Simulation summary

formula	symmetry	case	method	remark	result	observed
CaMg7Se8	F-43m	-	MS2	doubtful: it includes the strain energy of another functional's geometry	enthalpy of formation -1.40 eV atom⁻¹	-
breithauptite (NiSb)	-	-	optB88-vdW	-	average volume per atom 17.8 Å^3/atom	volume = 17.28 Å³/atom (diffraction)
ordered Sc₀.₅Al₀.₅N	P4/mmm, #123	-0.8% (001) biaxial strain	PET-MAD-S 1.6 (machine-learned potential)	-	lowest optical phonon frequency at Γ (imaginary shown as negative) 135.7 cm-1	-
Hf2 O8 Pb1 Sn1	C2, #5	-	PBEsol	-	static relative permittivity 45.5	-
Bi2 Mg2 Sr1	I4/mmm, #139	+1% (001) biaxial strain	PBEsol	-	average volume per atom 30.7 Å^3/atom	-
Au1 In2 Pd3	Amm2, #38	-	MACE-MPA-0 (machine-learned potential)	-	average volume per atom 17.6 Å^3/atom	-
Br2 Cu2 Hg1 I2	P1, #1	-	GFN1-xTB (tight binding)	-	average volume per atom 31.5 Å^3/atom	-
MnAu2	I4/mmm	-	r²SCAN	-	density ρ 14.84 g/cm^3; nearest-neighbor distance averaged over all atoms 2.777 angstrom; unit cell dimension a 3.388 angstrom; c 8.751 angstrom; mean bond length between the Mn site and its 10 nearest neighbours 2.816 angstrom	density = 15.33 g/cm³ (body-centred tetragonal, powder, Debye-Scherrer X-ray diffraction), a = 3.363 Å (body-centred tetragonal, powder, Debye-Scherrer X-ray diffraction)
Ag1 Al1 Ba1 Mg2	I4mm, #107	-	PBEsol	-	lowest optical phonon frequency at Γ (imaginary shown as negative) 77.50 cm-1; phonon-limited basal-plane resistivity at room temperature 51.66 μΩ-cm; c-axis resistivity due to electron-phonon scattering at room temperature 31.36 μΩ-cm; EPC constant λ 0.535; electronic mean free path at room temperature 5.128 nm	-
Ge2N2O	Cmc21	-1% uniaxial strain along [010]	PBEsol	-	strain energy per atom 0.585 meV per atom; uniaxial stress σ (positive in tension) -1.360 GPa	-
Cd1 Ga4 Mg1 O8	F4̄3m, #216	at the lattice parameters of MgCdIn₄O₈	r²SCAN	-	nearest-neighbor distance averaged over all atoms 2.136 angstrom; mean bond length between the Ga site and its 6 nearest neighbours 2.124 angstrom	-
Ag1 Nb5	Cmmm, #65	-3% uniaxial deformation along [100]	PBEsol	without LO-TO splitting	highest phonon wavenumber at q = 0 (without LO–TO splitting) 238 cm-1	-
rock-salt MgSe	Fm-3m	+3.6% uniaxial strain along [001], other dimensions held	r2SCAN+D3(BJ)	-	computed band gap 2.30 eV	unstrained MgSe (zinc blende, F-43m): band gap = 4.05 eV (300 K)
TaW2Mo5	I4/mmm	-	r²SCAN	without LO-TO splitting	highest phonon wavenumber at q = 0 (without LO–TO splitting) 262 cm-1	-
Br1 Cl5 Rb2 Te1	Cm, #8	-	rev-vdW-DF2	doubtful: it includes the strain energy of another functional's geometry	Rb₂TeBr₆–Rb₂TeCl₆ mixing energy (I4/m endmembers as reference) 3.684 meV per atom	-
Ag1 Al3 Ni2	P2/m, #10	-	PBEsol	-	average volume per atom 13.1 Å^3/atom	-
Al2 C4 Ta1 Ti5	P3m1, #156	-	r²SCAN	-	average DOS within approximately ±0.4 eV of the Fermi level 0.312 states/eV per atom	-
Al4 As4 Ga1 P1	Imm2, #44	-	DD-RSH-CAM	-	computed band gap 2.31 eV	-
Hf1 Ir2 Si2	I4/mmm, #139	-	MACE-MPA-0 (machine-learned potential)	-	elastic modulus C44 58.75 GPa; ν_VRH 0.352; vL (polycrystal) 5.196 km s⁻¹; polycrystalline shear wave velocity 2.485 km s⁻¹; Debye temperature ΘD from the average sound velocity 333.8 K	-
Al2BPAs2	P3m1	+1% biaxial strain in the (0001) plane, other dimensions held	HSE12s	-	computed band gap 1.02 eV	-
Au2 Cu2 S4 Ti1	I4̄2m, #121	-	HISS	doubtful	harmonic mean of the directional hole effective masses 1.026 m_e	-
At1 Br1 Cl1 Fr1	R3m, #160	-	r²SCAN	-	average volume per atom 41.2 Å^3/atom	-
B-V2O5	C2/c	-	r²SCAN	-	lowest optical phonon frequency at Γ (imaginary shown as negative) 103.4 cm-1; mean clamped-ion dielectric constant 7.941; static refractive index n(0) averaged over directions 2.818	V2O5 (Pmmn): electronic permittivity = 4, refractive index = 2.42
CsKGe2F6	Pm	-	r²SCAN	-	average volume per atom 20.3 Å^3/atom	-
B1 Ga5 Sb6	Pmm2, #25	-	r2SCAN+D3(BJ)-ATM	-	enthalpy of formation -0.07 eV atom⁻¹	-
As4 Ge1 Mg2 Si1	I4̄, #82	-	PBEsol	-	harmonic mean of the directional hole effective masses 0.198 m_e; Voigt–Reuss–Hill shear modulus 25.85 GPa; Hill-averaged Young's modulus 67.73 GPa; elastic modulus C11 92.09 GPa; elastic modulus C12 44.36 GPa	-
Be2 Cd1 Se6 Zn3	P3m1, #156	-	PET-OMat-S (machine-learned potential)	-	enthalpy of formation -0.66 eV atom⁻¹	-
NbW2Mo9	Immm	+1.5% biaxial strain in the (010) plane	PET-OMat-S (machine-learned potential)	-	lowest optical phonon frequency at Γ (imaginary shown as negative) 126.5 cm-1	-
CsNaPH	P3m1	at 3 GPa	PBEsol+D4	without LO-TO splitting	highest phonon wavenumber at q = 0 (without LO–TO splitting) 2140 cm-1	-
Br2 Cl1 In2 Rb1	I4/mmm, #139	-	HSE06	-	computed minimum direct band gap 2.546 eV; harmonic mean of the directional hole effective masses 0.434 m_e; Voigt–Reuss–Hill shear modulus 5.77 GPa; Hill-averaged Young's modulus 15.42 GPa; elastic modulus C11 24.27 GPa; elastic modulus C12 16.44 GPa	-
Hf1 Se6 Sn1 Zr1	R3, #146	-	r2SCAN+rVV10	-	enthalpy of formation -1.13 eV atom⁻¹	-
In2 S1 Te2	Imm2, #44	-	M11	-	computed band gap 5.98 eV	-